{"formula": "CuNi₂", "sg": "P3̄m1", "xc": "GGA-PBEsol", "net spin moment [μ_B/atom]": 0.3}
{"formula": "SrSO", "sg": "Imm2", "xc": "MACE-MPA-0 (machine-learned potential)", "remark": "doubtful: it relaxed to a cell whose proportions differ from the given one's by over 8%", "heat of formation [eV atom⁻¹]": -1.8}
{"formula": "neptunium tribromide", "sg": "P6₃/m", "experiment": "a = 7.917, c = 4.382 Å (diffraction), density 6.62 g/cm³ (α, hexagonal)", "xc": "GGA-PBEsol", "unit cell dimension a [Å]": 7.788, "c-axis lattice parameter [Å]": 4.352, "ρ [g/cm^3]": 6.928, "mean nearest-neighbour distance [Å]": 3.003}
{"formula": "Si₅Ge₆C", "sg": "P3m1", "case": "uniaxially strained by -0.75% along [0001]", "xc": "SOGGA11-X", "remark": "doubtful", "calculated E_g [eV]": 0.8}
{"formula": "C₄H₅BrClN₃", "sg": "P1̄", "xc": "HISS", "calculated E_g [eV]": 3.9}
{"formula": "Nb₃TaNa₄N₈", "sg": "P4̄", "xc": "r²SCAN", "remark": "doubtful", "directional harmonic mean hole mass ⟨1/m_h*⟩⁻¹ [m_e]": 1.550}
{"formula": "Hg₃SeTe₂", "sg": "Cm", "case": "Cm ordering", "xc": "mBJ", "calculated E_g [eV]": 0.0}
{"formula": "Zn₄RbAs₃", "sg": "P4/mmm", "case": "biaxial ε_∥ = +1%, (001) plane", "xc": "GGA-PBEsol", "remark": "without LO-TO splitting", "highest-frequency Γ mode without LO–TO splitting [cm^-1]": 223}